DFT results

Q: What does optB88-vdW give for W$_{2}$GeC (P6$_{3}$/mmc, no. 194)?
A: The mean atomic volume is 13.6 Å³ per atom.

Q: What does optB88-vdW give for Pt5AlSi (P4/mmm)?
A: The mean atomic volume is 15.6 Å³ per atom.

Task: estimate the PET-MAD-S 1.6 (machine-learned potential) result for Pb$_{2}$ZnSe$_{2}$Te (P$\bar{3}$m1, no. 164).
Answer: mean atomic volume 27.1 Å³ per atom

Task: estimate the HSEsol+SOC result for Heusler Rh2CuSn (Fm-3m).
Answer: mean atomic volume 14.1 Å³ per atom
Experimentally, it has a volume of 14.51 Å³/atom (diffraction).